First-principles data

Crystal; Space group; Case; observed; Functional; Remark; Result
vacancy-ordered double perovskite cesium hexachlorotungstate(IV); -; (111) face, 18.3 Å film; -; DFT-PBE; -; electron work function 3.82 eV
Mo₆IrPt; Pm3̄; Ag substituting for Pt (Ag_Pt), 1 in 4; -; DFT-PBE; -; ΔE_sub 1.98 eV
ScInN₂; C2/m; -; -; PET-MAD-S 1.6+D3(BJ) (machine-learned potential); without LO-TO splitting; ω_max(Γ) 617 1/cm
Fe₂PtPd; Pmmm; (110) face, 4.3 Å film; -; EAM (force field); -; specific surface energy 2.02 J m-2
ferroelectric lithium tantalate; R3c; -; volume 10.57 Å³/atom (293 K, diffraction); WC; -; volume per atom 10.5 Å3/atom
Cd2SnO4; Pbam; -; -; DFT-PBE; -; formation enthalpy -1.31 eV atom⁻¹
TiCoSi; Pnma; -; a = 6.1 Å (powder, Guinier X-ray diffraction, on the paper's own axes); DFT-PBE; -; "a-axis length 6.118 Å; unit cell dimension b 3.708 Å; length of lattice vector c 6.890 Å; ρ_calc 5.733 g cm⁻³; mean distance to the closest neighbouring atom 2.393 Å; shortest interatomic distance 2.283 Å"
TiNbCo₄; F4̄3m; neutral Ti on the Nb site (Ti_Nb), 24-atom cell; -; rev-vdW-DF2; -; "electronic density of states near the Fermi level (within about 0.4 eV) 1.450 states/eV per atom; spin polarisation of the electronic states near the Fermi level -1.08 %; total magnetic moment per cell 0.669 Bohr magnetons; largest on-site spin moment 0.046 Bohr magnetons"
Zr₃Sn₃N₈; R3̄m; C substituting for N (C_N) (next to 3 Sn and 1 Zr), 1 in 16; -; WC; doubtful: it includes the strain energy of another functional's geometry; ΔE_sub 3.79 eV
hafnia; P4₂/nmc; -; HfO2 (P21/c): volume 11.53 Å³/atom (diffraction); DFT-r2SCAN; -; volume per atom 10.9 Å3/atom
SnGe₂Si₅; R3m; neutral Sn on the Si site (Sn_Si) (site 1 of 5), 32-atom cell; -; optB88-vdW; -; calculated E_LUMO − E_HOMO 0.157 eV
Hf₂CuAl₃; Cm; -; -; MACE-MPA-0 (machine-learned potential); -; B_0 121 GPa
InGa₂As₃; Imm2; (010) face, 18.7 Å film; -; PBE+D3; -; electron affinity 4.12 eV
InAlN2; P3m1; (11-20) surface, 6.6 Å film; -; HSE06@PBE; -; ionization energy 6.07 eV
MgZn2O3; Immm; (001) surface, 18.0 Å film; -; MACE-MPA-0 (machine-learned potential); -; specific surface energy 1.39 J m-2
Au₄Ag; C2/m; (001) face, 6.1 Å film; -; DFT-PBEsol; -; "mean distance to the closest neighbouring atom 2.796 Å; distance between the top and bottom atomic planes of the slab 4.672 Å; shortest interatomic distance 2.794 Å"